First-principles data

HSE06 gives B-type Gd2O3 a theoretical Eg (direct) of 5.29 eV. As measured, Gd2O3 (C2/m) has an optical gap of 5.1 eV (roughly, at an unstated temperature, by electron energy-loss spectroscopy, on a thinned polycrystal).
HSE06 gives Ge3SiO8 (Cmmm, orthorhombic) a theoretical Eg (direct) of 4.44 eV and a theoretical fundamental gap including spin–orbit effects of 4.44 eV.
HSEsol predicts that CdIn3Ge3SbO14 (R-3m) has a theoretical Eg (direct) of 2.96 eV, a theoretical fundamental gap including spin–orbit effects of 2.80 eV, a D_calc of 7.23 g/cm³ and an energy above the lowest-energy combination of other phases of 18 meV per atom.
HSE06 gives Ge3SiO (P3, trigonal) a theoretical Eg (direct) of 0.94 eV.
HSE06 gives Cu3TmI3Cl3 (C2/m, monoclinic) (remark: 4f levels left out) a theoretical Eg (direct) of 3.12 eV and a theoretical fundamental gap including spin–orbit effects of 2.72 eV.
HSE06 gives La2Pb2O7 (Fd-3m, cubic) a theoretical Eg (direct) of 2.14 eV and a theoretical fundamental gap including spin–orbit effects of 2.10 eV.
r²SCANh predicts that SnRhNb (F-43m, cubic) has a theoretical Eg (direct) of 1.64 eV, a theoretical fundamental gap including spin–orbit effects of 1.33 eV, a D_calc of 9.00 g/cm³ and an energy above the lowest-energy combination of other phases of -185 meV per atom. Measurements on it find a density of 9.06 g/cm³ (AgAsMg type, powder, X-ray density).
HSE06 gives CsPa3O2N4 (C2/m) a theoretical Eg (direct) of 2.73 eV.
HSE06+D3 predicts that PbSe (Cmcm, orthorhombic) has a theoretical Eg (direct) of 1.24 eV, a theoretical fundamental gap including spin–orbit effects of 0.75 eV, a D_calc of 8.81 g/cm³ and an energy above the lowest-energy combination of other phases of 31 meV per atom. Measurements on PbSe (clausthalite, Fm-3m) find a density of 8.1 g/cm³ (288 K). Measurements on PbSe (phase not stated) find a band gap of 0.27 eV (300 K, direct, at L point). Measurements on PbSe (rocksalt, Fm-3m) find a smallest direct gap of 0.29 eV (300 K, direct).
HSE06 predicts that MgLaSiO4F (C2/c, monoclinic) has a theoretical Eg (direct) of 7.46 eV.
HSE06 gives W4NiS8 (P21/m, monoclinic) a theoretical Eg (direct) of 1.18 eV and a theoretical fundamental gap including spin–orbit effects of 0.86 eV.
r²SCANh predicts that Ba4NaSiS4 (I-4, tetragonal) has a theoretical Eg (direct) of 2.06 eV, a theoretical fundamental gap including spin–orbit effects of 2.01 eV, a D_calc of 3.82 g/cm³ and an energy above the lowest-energy combination of other phases of 48 meV per atom.